Benchmark for Ce8Sb2S15 (I41cd)

Lattice constant c: lab: 19.799 Å (293 K, diffraction); 19.68 Å (tetragonal) | calculated: LDA 19.09 Å; GGA-PBEsol 19.37 Å
Volume: lab: 24.67 Å³/atom (293 K, diffraction) | calculated: LDA 22.21 Å³/atom; GGA-PBEsol 22.87 Å³/atom
Lattice constant a: lab: 15.66 Å (tetragonal); 15.787 Å (293 K, diffraction) | calculated: LDA 15.25 Å; GGA-PBEsol 15.37 Å